InVO4-V ((100) in-plane biaxial strain of +1.5%) was studied in PBEsol, where its volume per atom equals 11.1 Å3/atom. Experiment gives unstrained InVO4 (Cmcm) a volume of 13.53 Å³/atom (diffraction).